Calculated properties

We ran DFT (LDA) on 2H-SiC [No. 186] (from an initial WZ structure) and found that its B0 is 228 GPa. Experiment gives SiC (β (3C), F-43m) a bulk modulus of 225 GPa (298 K, from elastic constants).

We ran DFT (PBEsol) on Ru2Co3Ni3 [P4mm] and found that its density of states N(E) averaged over approximately EF ± 0.2 eV is 1.585 states/eV per atom, its spin polarisation of the electronic states near the Fermi level is -6.41 % and its largest local spin magnetic moment μ_spin is 1.121 μB.

We ran HSE06@PBE on a sheet of WMoTe4 (+1.2% biaxial strain in its plane) and found that its theoretical Eg is 1.44 eV.

When titanium tungsten carbide (TiWC2) [No. 166] is calculated with DFT (LDA), the cell volume per atom is 9.8 Å³ per atom.

When intermetallic CoCu3 [No. 166] ((11-20) biaxial strain, ε = -1.5%) is calculated with MACE-MPA-0 (machine-learned potential), the cell volume per atom is 11.5 Å³ per atom.

When ordered Sn0.5Si0.5O2 [No. 65] ((001) biaxial strain, ε = +0.8%) is calculated with DFT (LDA), the cell volume per atom is 10.0 Å³ per atom.

We ran DFT (PBE) on zirconium aluminum antimonide (Zr6AlSb) [No. 187] (pressure: 7.5 GPa) and found that its theoretical Eg is 0.00 eV.

When HgMgSe2 [P3m1] is calculated with r2SCAN+rVV10 (remark: doubtful: it includes the strain energy of another functional's geometry), the enthalpy of formation is -0.82 eV/atom.

When scandium gallium oxide (ScGa3O6) [No. 146] (keeping the AlGa3O6 lattice) is calculated with DFT (r2SCAN), the theoretical Eg is 5.00 eV.

We ran DFT (LDA) on rock-salt BaS [No. 225] and found that its enthalpy of formation is -2.25 eV/atom. Experiment gives it a formation enthalpy of -460 kJ/mol (298 K).

When Ge3Zn5O8 [No. 6] is calculated with DFT (PBE), the effective mass of electrons is 0.60 mₑ.

When cubic SbK3 [No. 225] is calculated with HSE03, the theoretical Eg is 1.16 eV. Experimentally, it has a band gap of 1.4 eV (cubic, p-type photocathode).

When ordered Sn0.25Ge0.75Se [No. 12] ((001) biaxial strain, ε = +0.5%) is calculated with DFT (PBEsol), the cell volume per atom is 22.8 Å³ per atom.

When Ni2AuAg [P2/m] is calculated with MACE-MPA-0 (machine-learned potential), the enthalpy of formation is 0.22 eV/atom.

When ZrSiC2 [No. 186] is calculated with r2SCAN+D3(BJ) (remark: doubtful), the mean high-frequency relative permittivity is 12.27 and the zero-frequency electronic refractive index (directional average) is 3.503.

When stannite Cu2HgGeS4 [I-42m] (+0.75% uniaxial strain along [110]) is calculated with DFT (r2SCAN), the a is 5.530 Å, the c-axis lattice parameter is 10.44 Å, the density is 5.498 g/cm^3, the average nearest-neighbor distance ⟨dNN⟩ is 2.305 Å, the distance from germanium to the closest atom in its first coordination shell is 2.253 Å and the largest Ge–ligand distance in the first coordination shell is 2.255 Å. As measured, unstrained Cu2HgGeS4 (low-temperature tetragonal, I-42m) has a density of 5.5339 g/cm³ (calculated from X-ray cell). As measured, unstrained Cu2HgGeS4 (I-42m) has a = 5.49 Å.

We ran DFT (PBEsol) on SnCdGe2Sb4 [No. 8] and found that its mean distance between the antimony site and the 2 closest atoms is 2.699 Å.

We ran Stillinger-Weber (force field) on cadmium zinc sulfide (CdZn5S6) [No. 156] ((0001) biaxial strain, ε = +1%) and found that its ΔE vs. the undeformed cell is 1.574 meV/atom and its average in-plane stress (tensile positive) is 1.260 GPa.

We ran DFT (PBEsol) on ordered MnSe0.5Te0.5 [No. 166] and found that its a is 3.860 Å, its c-axis lattice parameter is 18.96 Å, its density is 6.445 g/cm^3, its average nearest-neighbor distance ⟨dNN⟩ is 2.684 Å, its distance from selenium to the closest atom in its first coordination shell is 2.633 Å and its largest Se–ligand distance in the first coordination shell is 2.633 Å.

We ran PET-MAD-S 1.6 (machine-learned potential) on YPtZn [I4mm] (+0.75% shear strain between [001] and [100]) and found that its ΔE vs. the undeformed cell is 0.037 meV/atom and its tangential stress is 0.138 GPa.

When chromium niobium molybdenum nitride (Cr2NbMoN4) [No. 156] ((0001) biaxial strain, ε = +1%) is calculated with DFT (PBEsol), the a is 2.809 Å, the c-axis lattice parameter is 10.77 Å, the density is 7.871 g/cm^3, the average nearest-neighbor distance ⟨dNN⟩ is 2.081 Å, the distance from chromium to the closest atom in its first coordination shell is 2.030 Å and the largest Cr–ligand distance in the first coordination shell is 2.077 Å.

When GeSSe [P3m1] is calculated with optB88-vdW, the lowest zone-centre optic mode frequency (negative when imaginary) is 140.0 cm-1.

When Al3SbP2 [No. 9] is calculated with DFT (PBE), the enthalpy of formation is -0.44 eV/atom.

We ran rev-vdW-DF2 on mercury thallium telluride (HgTlTe) [No. 62] and found that its theoretical Eg is 0.00 eV.

When TaNb2VO10 [Pm] (at 12 GPa) is calculated with PBE+U, the harmonic average of the effective mass of holes over crystal directions is 2.152 mₑ.

When Cd4STe3 [Pmm2] is calculated with PBE0, the theoretical Eg is 2.07 eV.

When a two-dimensional structure of tin oxide (SnO) (+4% in-plane uniaxial strain perpendicular to the shortest lattice vector, other dimensions fixed) is calculated with HSE06@PBE, the theoretical Eg is 3.32 eV.

We ran hybrid DFT (HSE06) on gallium nitride (GaN) [No. 194] and found that its theoretical Eg is 2.64 eV. Measurements on GaN (P63mc) find a band gap of 3.44 eV (direct).

When lead zirconium tin oxide (Pb2ZrSnO6) [No. 107] (keeping the Pb2ZrTiO6 lattice) is calculated with vdW-DF-cx, the effective mass of electrons is 0.30 mₑ.

We ran DFT (PBE) on a two-dimensional structure of cadmium bromide (CdBr2) and found that its ionization energy is 7.30 eV.

We ran DFT (PBE) on cubic perovskite KZnF3 [No. 221] (uniaxially strained by -1.6% along [001]) and found that its static k value is 10.5. Measurements on unstrained KZnF3 (Pm-3m) find a static permittivity of 8.6 (single crystal, infrared reflectivity at room temperature).

When copper oxide (Cu2O) [No. 224] ([001], [110] shear strain component = +2.25%) is calculated with revPBE, the ΔE vs. the undeformed cell is 0.224 meV/atom and the tangential stress is 0.103 GPa.